Simulation summary

Formula & Space group & Method & Cell volume per atom [Å³ per atom] & expt. \\
\hline
HgTe & F-43m & PET-OMat-S (machine-learned potential) & 37.1 & volume = 33.70 Å³/atom (diffraction) \\
Ca$_4$Ir$_2$InGaN$_2$ & I4/mmm & rev-vdW-DF2 & 19.5 & - \\
MgGa$_2$ & P6/mmm & DFT (PBEsol) & 18.0 & MgGa2 (P63/mmc): volume = 19.01 Å³/atom (diffraction) \\
MgRh5 & R32 & DFT-LDA & 13.5 & - \\